Simulation summary

ScP (space group Fm-3m), on the lattice of ScAs; GGA-PBE (remark: without LO-TO splitting); highest Γ-point phonon frequency: 240 1/cm
La2Hf2O7 (LHO) (space group No. 36); SevenNet-l3i5 (machine-learned potential) (remark: without LO-TO splitting); highest Γ-point phonon frequency: 752 1/cm [lab value: La2Hf2O7 (pyrochlore, Fd-3m): highest zone-centre phonon 755 cm⁻¹ (powder, highest Raman-active mode, F2g, Raman spectroscopy)]
Zn3SSe2 (space group No. 119), ε_[001] = -2%, uniaxial; GGA-PBEsol (remark: without LO-TO splitting); highest Γ-point phonon frequency: 294 1/cm
Mg2SnGeO6 (space group R3); SevenNet-0 (machine-learned potential) (remark: without LO-TO splitting); highest Γ-point phonon frequency: 628 1/cm
hexagonal lanthanum sesquioxide; GGA-PBEsol (remark: without LO-TO splitting); highest Γ-point phonon frequency: 438 1/cm [lab value: highest zone-centre phonon 408 cm⁻¹ (single crystal, Raman spectroscopy)]
zinc blende indium monophosphide, +2% biaxial strain parallel to (001), zero out-of-plane strain; Vashishta (force field) (remark: without LO-TO splitting); highest Γ-point phonon frequency: 290 1/cm [lab value: unstrained InP (zinc blende (B3), F-43m): highest zone-centre phonon 306.9 cm⁻¹ (confocal micro-Raman)]
alpha-cristobalite silicon(IV) oxide (space group No. 92), under uniaxial strain of +2% in the [110] direction, other dimensions fixed; GGA-PBE (remark: without LO-TO splitting); highest Γ-point phonon frequency: 1176 1/cm [lab value: unstrained SiO2 (P41212): highest zone-centre phonon 1196 cm⁻¹ (powder, infrared spectroscopy)]
AlB2 (space group P6/mmm); LDA (remark: without LO-TO splitting); highest Γ-point phonon frequency: 1005 1/cm [lab value: highest zone-centre phonon 980 cm⁻¹ (hexagonal AlB2-type, Raman scattering)]